DFT results

DFT-HSE06 gives ordered Sn$_{0.5}$Si$_{0.5}$Se [Pmc2$_{1}$] a calculated band gap of 0.73 eV.
r²SCAN+rVV10 predicts that Pb1 Sn1 Te2 [P4/mmm] has a shear modulus of 29 GPa and a Young's modulus of 73 GPa.
fully quasi-harmonic phonons in HSE06 (with r²SCAN's k-mesh correction) predicts that N2 Sr2 Zn1 [I4/mmm] has a mean linear thermal expansion at 300 K in the full quasi-harmonic approximation by HSE06 of 12.9 10⁻⁶/K.
r²SCAN+rVV10 gives Be2 Mg1 N2 [P$\bar{3}$m1] an elongation of the equilibrium shape of 1.051, a flatness of the equilibrium shape of 1, a share of the equilibrium shape on its main form of face of 87 %, a mean surface energy of the equilibrium shape of 1.46 J/m², a formation energy of a 5 nm particle of -1.161 eV per atom and a sphericity of the equilibrium shape of 0.84.
r²SCAN+rVV10 gives Bi2 Br3 I6 K3 [P2$_{1}$/c] a magnetic moment of 0.00 μB per atom.
r²SCAN+rVV10 predicts that the (110) surface of zinc blende ZnS [F$\bar{4}$3m] has a semilocal ionisation energy of 6.35 eV and a semilocal electron affinity of 3.73 eV. As measured, the (110) surface of ZnS (F-43m) has an ionisation energy of 7.5 eV ((110) face, photoemission) and an electron affinity of 3.8 eV ((110) face, photoemission ionisation energy minus band gap).
DFT-r2SCAN predicts that Cu2 Mg1 S3 Se1 Si1 [Cm] has an energy of the cheapest swap of two unlike atoms of 0.39 eV.
r²SCAN+rVV10 gives ordered Cd$_{0.5}$Zn$_{0.5}$Te [P$\bar{4}$m2] (remark: no self-trapped carrier was found) a hole self-trapping energy of 0.00 eV.